Computed values

Calculations on the copper chromium sulfide Cu2CrS4 [I-42m] (pressurized to 2 GPa) with rev-vdW-DF2+U yield a computed band-gap energy of 0.64 eV.
Calculations on MgRhAgGa intermetallic [F-43m] with HSE12s yield a computed band-gap energy of 0.00 eV.
With r2SCAN, we obtain for GaAl2N2Sb [I-4m2] a computed band-gap energy of 0.00 eV.
With HISS, we obtain for Au3Pd [Fmmm] a computed band-gap energy of 0.00 eV.
With HSE06, we obtain for InAl4P4Sb [R3m] a computed band-gap energy of 0.95 eV.
With HSE06, we obtain for La3O4Br [P4/mmm] a computed band-gap energy of 3.93 eV.
Calculations on strontium stannate [Cmcm] (+1.6% [100] uniaxial strain) with TASK yield a computed band-gap energy of 3.88 eV. Measurements on unstrained SrSnO3 (perovskite, Pnma) find an optical gap of 4.06 eV.
Calculations on ordered Mg0.5Zn0.5O [P3m1] (SL with (m, n) = (2, 2)) with r²SCANh yield a computed band-gap energy of 3.01 eV. In the lab, Mg0.5Zn0.5O (alloy) shows a band gap of 4.5 eV (film).
With HSEsol, we obtain for the cadmium zinc sulfide CdZn2S3 [P31m] a computed band-gap energy of 2.66 eV.
With HSE06, we obtain for LiBaGaBi2 intermetallic [I-4m2] a computed band-gap energy of 0.00 eV.
Calculations on ordered CdSe0.6Te0.4 [Immm] with HSE06 yield a computed band-gap energy of 0.00 eV. Experimentally, CdSe0.6Te0.4 (hexagonal, P63mc) has a band gap of 1.55 eV (film, optical absorption).
With B1WC, we obtain for chalcopyrite magnesium silicon arsenide (pressurized to 0.5 GPa) a computed band-gap energy of 1.87 eV. Experiment gives MgSiAs2 (I-42d) at ambient pressure an optical gap of 1.83 eV (at an unstated temperature).